Compound	Space group	Case	Functional	Remark	Result	lab value
Ga1 In3 N3 Sb1	R3m, no. 160	-	r²SCAN	-	volumetric mass density 6.525 g/cm³; mean nearest-neighbor separation 2.161 angstrom; a-axis lattice constant 3.681 angstrom; c lattice constant 37.60 angstrom; average distance from the N site to its 4 nearest neighbors 2.186 angstrom	-
Ir1 Si1 Ta1	F-43m, no. 216	-	AK13	-	computed band gap Eg 0.94 eV	-
Ca1 Ni2 Sr1 Zn1	Imm2, no. 44	-	r²SCAN	-	cell volume per atom 20.4 Å^3/atom	-
C1 Ge3 Sn6	R3m, no. 160	-	r²SCAN	without LO-TO splitting	highest phonon wavenumber at q = 0 (without LO–TO splitting) 532 1/cm	-
B2 Li1 Ru2	P4/mbm, no. 127	-	MACE-MPA-0 (machine-learned potential)	-	B0 289 GPa	-
Al2SSe2	I41md	-	vdW-DF3-opt2	doubtful: it includes the strain energy of another functional's geometry	formation energy -0.94 eV atom⁻¹	-
Rh3PtGa2	P-3m1	on the lattice of Rh3NiGa2	LDA	-	computed band gap Eg 0.00 eV	-
Nb5Mo	P4/mmm	-	BLYP	-	DOS within ~0.2 eV of EF 1.277 states/eV per atom	-
Hf1 In1 Ir2	I4/mmm, no. 139	-	HISS	-	cell volume per atom 16.6 Å^3/atom	-
I1 K3 O1	P4/mmm, no. 123	-	PBEsol	-	Γ-point frequency of the computational cell's topmost phonon branch 273.2 1/cm	-
V4C3	Cmmm	-	r²SCAN+SOC	-	formation energy -0.63 eV atom⁻¹	-
Ba1 Si3 Zn1	I4mm, no. 107	-	r²SCAN	-	formation energy -0.19 eV atom⁻¹	-
LaSeO	Cmce	-	LDA	-	formation energy -2.73 eV atom⁻¹	-
Co1 Pd5	Cmmm, no. 65	-	PBEsol	-	polycrystalline longitudinal elastic wave velocity vl 5.124 km s⁻¹; transverse elastic wave velocity in the polycrystal 2.554 km s⁻¹; Debye temperature ΘD from the average sound velocity 353.8 K	-
rubidium hexabromostannate(IV)	I4/m, no. 87	-	r²SCAN	-	cell volume per atom 34.6 Å^3/atom	-
KAsF4	C2	+1.5% biaxial strain in the (001) plane	QSGW	-	computed minimum direct band gap 9.824 eV	-
ZnTl2	I4/mcm	-	HSE06	-	cell volume per atom 25.4 Å^3/atom	-
rutile germanium(IV) oxide	-	(110)-plane biaxial strain: -2.25%	PBEsol	-	cell volume per atom 9.1 Å^3/atom	unstrained GeO2 (P42/mnm): volume 9.26 Å³/atom (diffraction)
Ac1 Li2 Na1 P2	P-3m1, no. 164	(0001) biaxial strain, ε∥ = -4.5%, ε⊥ = 0	HISS+SOC	-	computed minimum direct band gap 1.799 eV	-
S3 Se2 Sn3 Te1	P3m1, no. 156	-	r²SCAN+rVV10	-	formation energy -0.43 eV atom⁻¹	-
Ac4 Br4 S3 Se1	I-42m, no. 121	-	r²SCAN	-	formation energy -2.52 eV atom⁻¹	-
Ag1 La1 Y1 Zn1	P4mm, no. 99	-	SCAN+rVV10	doubtful: the cell isn't fully relaxed	cell volume per atom 24.5 Å^3/atom	-
lutetium disilicate	Fd-3m, no. 227	-	r²SCAN	-	cell volume per atom 9.8 Å^3/atom	Lu2Si2O7 (C2/m): volume 12.51 Å³/atom (293 K, diffraction)
Br2 Nb1 Te2	P-1, no. 2	-	r²SCAN+D3(BJ)-ATM	-	cell volume per atom 29.8 Å^3/atom	-
C4 Ge2 Si5 Zr1	P3m1, no. 156	-	PBEsol	-	cell volume per atom 14.0 Å^3/atom	-
Al1 Ga1 Ge2 Ta8	P422, no. 89	-	HSEsol+SOC	-	computed band gap Eg 0.00 eV	-
ordered Mg0.5Hg0.5S	R-3m, no. 166	-	PBEsol	-	hole eff. mass (directional harmonic avg.) 0.952 m0; elastic tensor component C11 54.12 GPa; elastic tensor component C12 26.65 GPa; elastic tensor component C13 32.99 GPa; elastic tensor component C33 196.0 GPa	-
Al1 Cu1 Ga1 Ti1	Pmmm, no. 47	-	PET-OMAD-S (machine-learned potential)	-	B0 114 GPa	-
Cu1 Ni1 Pd1 Sn2	P3m1, no. 156	-	r²SCAN	-	softest optical mode frequency at q = 0 (negative if unstable) 83.54 1/cm	-
ferruccite (sodium borofluoride)	-	at 3 GPa	PBE0	-	computed band gap Eg 11.54 eV	-
Ca2 Pd1 Sn1	P4/mmm, no. 123	-	PBEsol	-	softest optical mode frequency at q = 0 (negative if unstable) 74.68 1/cm	-
As1 Be1 Na1	P6_3/mmc, no. 194	-	r²SCAN+D4	-	cell volume per atom 18.4 Å^3/atom	volume 18.85 Å³/atom (diffraction)